Q: What does r2SCAN+D3(BJ) give for neutral antisite lithium on the rhodium sublattice (Li_Rh) in Li₂CuRhO₄ (space group P2/m, no. 10) (32 atoms/cell)?
A: The total spin moment m_s of the cell is 4 μB and the maximum spin magnetic moment on a single atom is 0.729 μB.

Q: What does WC give for a neutral gallium monovacancy (V_Ga) (site 6 of 6) in Ga₆AlP₃As₄ (space group Imm2, no. 44) (supercell size: 28 atoms, reference: pure elements) (remark: doubtful: it includes the strain energy of another functional's geometry)?
A: The formation energy is 3.6 eV.

Task: estimate the optB88-vdW result for neutral antisite scandium on the iridium sublattice (Sc_Ir) in Sc₂IrCo₃ (space group R3̄m, no. 166) (24 atoms/cell).
Answer: DOS within ~0.4 eV of E_F 1.206 states/eV per atom

Q: What does HSE12 give for the neutral platinum self-interstitial (Ptᵢ) in BaPt₄Pd₈ (space group C2/m, no. 12) (26 atoms/cell)?
A: The DOS within ~0.4 eV of E_F is 0.618 states/eV per atom.

Q: What does OFR2 give for a thin (001)-oriented layer of Cu₂Al (ca. 11 Å thick, outermost aluminum exchanged for tin)?
A: The DOS within ~0.2 eV of E_F is 0.324 states/eV per atom.

Q: What does r2SCAN+D3(BJ) give for a freestanding sheet of Hf₂ZrS₄Se₂ (space group Cm, no. 8) (1 layer thick)?
A: The ionisation energy is 6.3 eV.

Q: What does HSE06+D3(BJ) give for neutral antisite tellurium on the tin sublattice (Te_Sn) (next to 5 Se and 1 Te) in Sn₂Se₃Te (space group Pm, no. 6) (supercell size: 24 atoms, reference: pure elements) (remark: doubtful: it includes the strain energy of another functional's geometry)?
A: The formation energy is 1.2 eV.

Q: What does r²SCAN give for a (112̄0) slab of YAgAl (space group P6̄m2, no. 187) (9.1 Å slab) (remark: doubtful: the cells may differ in a second way, such as a distortion that only some of them made, so their differences needn't come from the stated change)?
A: The DOS within ~0.2 eV of E_F is 0.780 states/eV per atom.

Q: What does r²SCAN give for HfGe3O8 (space group C2/m)?
A: The unit-cell parameter a is 8.966 angstrom, the unit cell dimension b is 5.973 angstrom and the unit cell dimension c is 4.525 angstrom.

Task: estimate the rigid-ion Morse (force field) result for SrCaMg₄O₆ (space group C2/m, no. 12).
Answer: θ_D from elastic constants 549.2 K

Q: What does TASK give for a freestanding sheet of SiBiTe₃ (space group P3̄1m, no. 162) (1 layer thick)?
A: The calculated minimum direct band gap is 2.394 eV.
When bulk SiBiTe3 (R-3) is measured, the band gap is 0.25 eV (infrared absorption edge).

Task: estimate the HSE result for phosphorus substituting for oxygen (P_O) (4-fold site) in LuTaO₄ (space group P2/c, no. 13) (1 out of 16).
Answer: calculated widest DOS gap near the Fermi level E_F 1.857 eV, calculated HOMO-LUMO gap 1.783 eV, total spin moment m_s of the cell 1 μB and maximum spin magnetic moment on a single atom 0.482 μB